Calculated properties

Formula, Space group, Case, Theory, Result, experiment
Mo4S3Te5, Cm, -, r²SCAN+rVV10, length of lattice vector a 28.25 Å; lattice parameter b 3.397 Å; lattice parameter c 5.870 Å; conventional unit cell angle β 100.4 °, -
fcc silver, -, "substitutional zinc, 1 in 27", GGA-PBE, length of lattice vector a 4.139 Å; average of the 12 shortest interatomic distances from the doping site 2.903 Å; per-atom volume change ΔV/V0 -0.753 %, -
Ge2SSe, "Pmn2_1, #31", -, rev-vdW-DF2, length of lattice vector a 3.764 Å; lattice parameter b 10.80 Å; lattice parameter c 4.390 Å, -
Ga2NP, "P3m1, #156", "substitutional selenium on the phosphorus site, 1 in 9", r²SCAN, length of lattice vector a 3.533 Å; lattice parameter c 5.862 Å; average of the 4 shortest interatomic distances from the doping site 2.425 Å; per-atom volume change ΔV/V0 1.509 %, -
BiSbTe3, "C2/m, #12", -, PBE+D3(BJ), length of lattice vector a 20.21 Å; lattice parameter b 4.327 Å; lattice parameter c 7.506 Å; calculated density 7.277 g/cm3; avg. NN distance rNN 3.044 Å; conventional unit cell angle β 97.09 °, -
PdNb2S6, -, 2D form, r²SCAN, length of lattice vector a 3.290 Å; lattice parameter b 18.24 Å; height difference Δz between the highest and lowest atoms 3.631 Å, -
GaAl2Sb3, "P3m1, #156", -, r²SCAN, length of lattice vector a 4.346 Å; lattice parameter c 21.51 Å, -
HfGe2SiO8, "Cmmm, #65", "substitutional nitrogen on the oxygen site (next to 2 Ge and 1 Hf), 6.25% N", GGA-PBEsol, length of lattice vector a 6.226 Å; lattice parameter b 6.432 Å; lattice parameter c 5.884 Å; average of the 3 shortest interatomic distances from the doping site 1.987 Å; per-atom volume change ΔV/V0 0.712 %, -
LiAg, "I4_1/amd, #141", -, GGA-PBE, length of lattice vector a 4.732 Å; lattice parameter c 6.049 Å; calculated density 5.629 g/cm3; avg. NN distance rNN 2.808 Å; separation of the closest pair of atoms 2.808 Å, "a = 3.961, c = 8.283 Å (powder diffraction); LiAg (CsCl type, Pm-3m): density = 5.99 g/cm³"
Na2PdC2, "P-3m1, #164", under -2% of biaxial strain in the (0001) plane (on the ordered crystal's own axes), GGA-PBEsol, length of lattice vector a 4.370 Å; lattice parameter c 5.228 Å, unstrained Na2PdC2 (P-3m1): a = 4.464 Å (powder diffraction)
AlInO3, R3c, -, DFT-LDA, length of lattice vector a 5.100 Å; lattice parameter c 13.19 Å, -
Ti3Nb3Al2C4, P3m1, "Hg substituting for Al (next to 6 Al and 6 Nb), 12.5% Hg", GGA-PBEsol, length of lattice vector a 3.099 Å; lattice parameter c 18.67 Å; average of the 12 shortest interatomic distances from the doping site 3.010 Å; per-atom volume change ΔV/V0 0.803 %, -
cubic potassium manganese fluoride, -, "substitutional cesium on the potassium site, 1 in 8", GGA-PBEsol, length of lattice vector a 4.196 Å; average of the 12 shortest interatomic distances from the doping site 3.043 Å; per-atom volume change ΔV/V0 0.985 %, -
ZrTiTe4, -, sheet, GGA-PBEsol, length of lattice vector a 3.776 Å; lattice parameter b 6.562 Å; height difference Δz between the highest and lowest atoms 3.612 Å, -
As2Te3, C2/m, -, PBE+D3(BJ), length of lattice vector a 14.06 Å; lattice parameter b 4.033 Å; lattice parameter c 9.727 Å; calculated density 6.451 g/cm3; avg. NN distance rNN 2.750 Å; conventional unit cell angle β 96.28 °, "a = 14.4 Å (300 K, on the paper's own axes), density = 6 g/cm³ (300 K)"
CdZnO2, "P3m1, #156", "substitutional nitrogen on the oxygen site (next to 1 Cd and 3 Zn), 12.5% N", GGA-PBE, length of lattice vector a 3.433 Å; lattice parameter c 5.682 Å; average of the 4 shortest interatomic distances from the doping site 2.060 Å; per-atom volume change ΔV/V0 -0.447 %, -
Zr4CN3, "P4/mmm, #123", under +2.4% of biaxial strain in the (001) plane, GGA-PBEsol, length of lattice vector a 4.691 Å; lattice parameter c 4.546 Å, -
Sr2TiNbO6, "I4/m, #87", "substitutional lanthanum on the strontium site, 1 in 6", GGA-PBEsol, length of lattice vector a 5.576 Å; lattice parameter c 7.956 Å; average of the 12 shortest interatomic distances from the doping site 2.774 Å; per-atom volume change ΔV/V0 0.214 %, -
γ-triphosphorus pentanitride, -, "substitutional silicon on the phosphorus site (5-fold site), 1 in 12", GGA-PBE, length of lattice vector a 2.646 Å; lattice parameter b 13.07 Å; lattice parameter c 4.549 Å; average of the 5 shortest interatomic distances from the doping site 1.801 Å; per-atom volume change ΔV/V0 1.974 %, -
HfTaMoSi6, "P2, #3", "substitutional lead on the tantalum site, 1 in 4", GGA-PBEsol, length of lattice vector a 4.781 Å; lattice parameter b 6.683 Å; lattice parameter c 4.782 Å; average of the 10 shortest interatomic distances from the doping site 2.879 Å; per-atom volume change ΔV/V0 2.898 %, -
Ga2Al2AsSb3, "Pm, #6", -, GGA-PBEsol, length of lattice vector a 6.985 Å; lattice parameter b 4.247 Å; lattice parameter c 7.344 Å; calculated density 4.829 g/cm3; avg. NN distance rNN 2.556 Å; conventional unit cell angle β 90.04 °, -
FeVS2Te2, "Cm, #8", -, PBE+D3(BJ), length of lattice vector a 12.14 Å; lattice parameter b 3.347 Å; lattice parameter c 5.639 Å; calculated density 6.251 g/cm3; avg. NN distance rNN 2.390 Å; conventional unit cell angle β 98.83 °, -
Ge3Si2C3, "P3m1, #156", -, GGA-PBE, length of lattice vector a 3.297 Å; lattice parameter c 11.78 Å; calculated density 4.643 g/cm3; avg. NN distance rNN 1.962 Å; separation of the closest pair of atoms 1.595 Å, -
CoNi2Si6, "Immm, #71", "substitutional copper on the silicon site (next to 2 Co and 2 Ni), 1 in 24", GGA-PBEsol, length of lattice vector a 3.768 Å; lattice parameter b 5.367 Å; lattice parameter c 11.34 Å; average of the 4 shortest interatomic distances from the doping site 2.446 Å; per-atom volume change ΔV/V0 0.127 %, -
HfSiC2, "R3m, #160", -, r²SCAN, length of lattice vector a 3.300 Å; lattice parameter c 16.67 Å, -
In3Al2As2Sb3, "Cm, #8", -, GGA-PBE, length of lattice vector a 7.697 Å; lattice parameter b 4.444 Å; lattice parameter c 18.36 Å, -
B20 manganese monosilicide, -, -, GGA-PBEsol, length of lattice vector a 4.472 Å, a = 4.556 Å (diffraction)
NbZrO4, "P-4m2, #115", under -2.4% of biaxial strain in the (001) plane, GGA-PBEsol, length of lattice vector a 3.473 Å; lattice parameter c 5.130 Å, -
dihafnium sulfide, "P6_3/mmc, #194", -, GGA-PBEsol, length of lattice vector a 3.342 Å; lattice parameter c 11.66 Å, "a = 3.37, c = 11.79 Å (anti-2Ha-NbS2 type)"
Ru3Rh, P-6m2, "Au substituting for Ru (next to 12 Ru), under -0.5% of biaxial strain in the (0001) plane, 3.7% Au", GGA-PBE, length of lattice vector a 2.709 Å; lattice parameter c 8.692 Å; average of the 12 shortest interatomic distances from the doping site 2.723 Å; per-atom volume change ΔV/V0 0.437 %, -
magnesium oxide, "Fm-3m, #225", "substitutional copper on the magnesium site, 1 in 16", r²SCAN, length of lattice vector a 4.197 Å; average of the 6 shortest interatomic distances from the doping site 2.125 Å; per-atom volume change ΔV/V0 0.169 %, -
SnGe, "P6_3mc, #186", -, GGA-PBEsol, length of lattice vector a 4.309 Å; lattice parameter c 7.089 Å; calculated density 5.574 g/cm3; avg. NN distance rNN 2.642 Å; minimum pair distance r_min (H atoms omitted) 2.642 Å, -